DFT results

[rMS-RPBEl] Mo4Cr3 (I4/mmm), Sb substituting for Cr (8-fold site), 1 in 15 (remark: doubtful: it includes the strain energy of another functional's geometry): energy of substitution = 0.94 eV
[r2SCAN+SOC] (001)-oriented monoclinic Ca₂Pd₂Au₃ surface (No. 12), 19.2 Å film: density of electronic states g(E) within roughly 0.2 eV on either side of the Fermi level = 0.324 states/eV per atom
[DFT (PBEsol)] ZrV4W (F-43m), neutral W vacancy, 24-atom cell, from the pure elements: formation energy E_f = 4.79 eV
[HSE06 hybrid DFT] TiPdIn, (10-10) slab, about 8 Å thick: electron work function = 4.83 eV
[HISS] trigonal strontium metatantalate (SrTa₂O₆) (No. 162), (11-20) facet, 10.6 Å film: electron affinity (EA) = 2.71 eV
[r2SCAN meta-GGA] In6Ga (C2/m), Mg substituting for In (next to 2 Ga and 10 In), 1 in 24: density of electronic states g(E) within roughly 0.4 eV on either side of the Fermi level = 0.366 states/eV per atom
[r2SCAN meta-GGA] (001)-oriented orthorhombic Pb₂CdTe₃ surface (No. 71), 6.6 Å film: electron work function = 4.29 eV
[HSE06 hybrid DFT] MgZrAuAg (F-43m), neutral Zr-on-Mg antisite, 32-atom cell: density of electronic states g(E) within roughly 0.4 eV on either side of the Fermi level = 0.443 states/eV per atom
[HSE06 hybrid DFT] Rb2AgPS4 (P-1): theoretical largest eigenvalue gap in the neighborhood of the Fermi level = 3.461 eV, theoretical energy of the lowest unoccupied state relative to the highest occupied state = 3.461 eV [experimental value: band gap 2.6 eV (298 K, diffuse reflectance)]
[r2SCAN meta-GGA] In3AlAs4 (Amm2), Pb substituting for In (site 1 of 2), 1 in 12: energy of substitution = 1.38 eV
[optB88-vdW] t-hafnium oxide, Cr-for-Hf substitution, 1 in 8: net spin magnetic moment per cell = 2 μB, largest local magnetic moment (spin contribution) = 1.765 μB
[r2SCAN+D3(BJ)] SnPtS2Te2 (P3m1), Cl substituting for S (site 1 of 2), 1 in 8: length of lattice vector a = 3.866 Å, c lattice constant = 11.83 Å, mean distance between the dopant and its 3 nearest neighbours = 2.812 Å, volume change per atom = 1.003 %
[DFT (PBEsol)] (100)-oriented monoclinic BaPdO₃ surface (No. 12), 14.6 Å film: surface energy γ = 0.44 J m-2
[HISS] (100)-oriented monoclinic Pd₂Au₆Al surface (No. 12), 21.1 Å film: theoretical E_gap = 0.00 eV
[r2SCAN meta-GGA] hexagonal BaNi₃ (No. 194), La-for-Ba substitution, 1 in 8: length of lattice vector a = 4.089 Å, c lattice constant = 10.46 Å, mean distance between the dopant and its 2 nearest neighbours = 2.621 Å, volume change per atom = -1.418 %
[DFT (PBEsol)] (010)-oriented orthorhombic GaAl₂As₃ surface (No. 31), 12.1 Å film: surface energy γ = 0.80 J m-2